First-principles data

Crystal; Space group; Case; lab value; Method; Remark; Result
Co1 Fe1; Cmmm, No. 65; (100)-oriented surface, 8.5 Å film; -; SevenNet-0 (machine-learned potential); -; E_surf 2.70 J/m^2
Ge1 Si1 Ti1; -; slab model of the (001) surface, about 9 Å thick (on the ordered crystal's own axes), with Pd for the outermost Ge; -; vdW-DF-cx; -; WF 4.19 eV
N3 Sc2 Y1; P-3m1, No. 164; oxygen substitutional on nitrogen (next to 3 Sc and 3 Y), 1 in 12; -; DFT-LDA; doubtful: it includes the strain energy of another functional's geometry; energy of substitution -3.42 eV
Ca2 Se1 Te1; P4/mmm, No. 123; -; -; PBEsol+D3(BJ); -; "highest Γ-point phonon frequency of the simulation cell 238.1 cm⁻¹; excess enthalpy over a mechanical mixture of Fm-3m CaSe and Fm-3m CaTe 49.01 meV per atom"
O4 Si1 Ti1; I41md, No. 109; -; -; r2SCAN meta-GGA; -; "crystal density 4.254 g/cm³; nearest-neighbor distance averaged over all atoms 1.788 Å; lattice constant a 6.183 Å; unit cell dimension c 5.715 Å; Ti–neighbour distance averaged over the 6 closest atoms 1.943 Å; Si–neighbour distance averaged over the 6 closest atoms 1.810 Å"
Ni1 Pt1 Si2 Ti2; Pmc21, No. 26; -; -; DFT (PBE); -; "lattice constant a 3.730 Å; cell length b 7.229 Å; unit cell dimension c 6.277 Å; crystal density 7.962 g/cm³; nearest-neighbor distance averaged over all atoms 2.434 Å; separation of the closest pair of atoms 2.312 Å"
Hf1 O4 Zr1; I41/a, No. 88; (110)-oriented surface, 7.1 Å film; -; DFT (PBEsol); -; E_surf 1.14 J/m^2
Pt1 Rh1 W6; P4/mmm, No. 123; gallium substitutional on platinum, 1 in 4; -; DFT (PBE); doubtful: it includes the strain energy of another functional's geometry; energy of substitution 0.64 eV
R8 Ge; -; substitutional arsenic dopant (site 1 of 2), 1 in 32; -; PW91; -; mean density of states in a window of roughly ±0.4 eV centred on EF 0.209 states/eV per atom
Au1 Sc1 Si1; P-6m2, No. 187; (11-20)-oriented surface, 4.2 Å film; -; DFT (PBEsol); -; mean density of states in a window of roughly ±0.2 eV centred on EF 0.853 states/eV per atom
Ge1 O2 Zn1; Pm, No. 6; -; -; MACE-MPA-0 (machine-learned potential); -; formation energy -1.30 eV/atom
Ru2 Si1 Zn1; P4/mmm, No. 123; -; -; PW91; -; mean density of states in a window of roughly ±0.4 eV centred on EF 0.757 states/eV per atom
Ge1 O8 Si2 Sn1; P2/m, No. 10; -; -; optB86b-vdW; -; calculated VBM–CBM gap 2.38 eV
Al1 In1 S3; Cm, No. 8; -; -; PET-OMAD-S (machine-learned potential); -; bulk modulus 66 GPa
tetragonal LaVO4; I41/amd, No. 141; (110)-oriented surface, 5.3 Å film; -; DFT-LDA; -; calculated lowest direct bandgap 3.211 eV
Al3 As1 P2; Imm2, No. 44; -; -; HSE06@PBE; -; calculated lowest direct bandgap 2.308 eV
As1 Cd2 Mg1 P1; P3m1, No. 156; neutral cadmium self-interstitial, 30-atom cell, from the pure elements; -; WC; doubtful: it includes the strain energy of another functional's geometry; energy of formation 2.48 eV
MgCd2S2Se; Cm; Cl substituting for S (next to 3 Cd and 1 Mg), under -2.4% of biaxial strain in the (11-20) plane (on the ordered crystal's own axes), 1 in 8; -; PET-OMat-S (machine-learned potential); -; energy of substitution 0.11 eV
Co1 Fe4; I4/mmm, No. 139; (001)-oriented surface, 14.1 Å film; -; r2SCAN+rVV10; -; "mean density of states in a window of roughly ±0.2 eV centred on EF 0.692 states/eV per atom; electron spin polarization in an energy window around EF -63.67 %; highest spin moment of any atom 3.095 μ_B"
Al4 Cu1 Pt1; I422, No. 97; (100)-oriented surface, 9.2 Å film; -; r2SCAN meta-GGA; -; mean density of states in a window of roughly ±0.2 eV centred on EF 0.326 states/eV per atom
Ni1 Si2 Ti1; Pmmn, No. 59; neutral vacant titanium site, 32-atom cell, from the pure elements; -; DFT (PBEsol); -; energy of formation 1.79 eV
CoSi2; R-3m; Au substituting for Co, under -1% of biaxial strain in the (111) plane, 1 in 8; -; DFT (PBEsol); -; mean density of states in a window of roughly ±0.4 eV centred on EF 0.281 states/eV per atom
Ag; -; slab model of the (10-10) surface, about 10 Å thick, with Pd for the outermost Ag; -; DFT (PBE); -; mean density of states in a window of roughly ±0.2 eV centred on EF 0.327 states/eV per atom
Al1 In1 P2; Pmc21, No. 26; (010)-oriented surface, 20.8 Å film; Al0.5In0.5P (alloy, F-43m): smallest direct gap = 2.69 eV (film, 5 K); DFT (PBEsol); -; calculated lowest direct bandgap 1.631 eV
Janus PtSSe; P3m1, No. 156; nanosheet, 2 layers; -; DFT (PBEsol); -; calculated VBM–CBM gap 0.32 eV
spinel CdCr2S4; Fd-3m; neutral Cr-on-Cd antisite, 28-atom cell, from the pure elements; -; r2SCAN meta-GGA; -; energy of formation 0.37 eV
C1 N3 Ti4; R-3m, No. 166; oxygen substitutional on carbon, 1 in 4; -; r2SCAN meta-GGA; -; "lattice constant a 3.013 Å; unit cell dimension c 29.49 Å; average bond length at the dopant site (6 nearest neighbors) 2.191 Å; per-atom volume change ΔV/V0 -0.242 %"
Al1 Ga1 In2 Se2 Te2; -; nanosheet; -; PW91; doubtful; valence band maximum below the vacuum level 5.05 eV
WC-type NbN; P-6m2, No. 187; (11-20)-oriented surface, 5.9 Å film; NbN (phase not stated): work function = 3.92 eV; DFT-LDA; -; WF 4.28 eV
HfZrAs2; P-6m2; P substituting for As (next to 6 Zr), 1 in 16; -; MACE-MPA-0 (machine-learned potential); -; energy of substitution -0.22 eV
Si4 Ta1 Ti3; Pmmm, No. 47; neutral vacant titanium site (site 1 of 3), 32-atom cell, from the pure elements; -; DFT (PBE); doubtful: it includes the strain energy of another functional's geometry; energy of formation 1.55 eV
Cl6 Cs1 Rb1 Sr2; Amm2, No. 38; -; -; mBJ; -; effective mass of electrons 1.03 m₀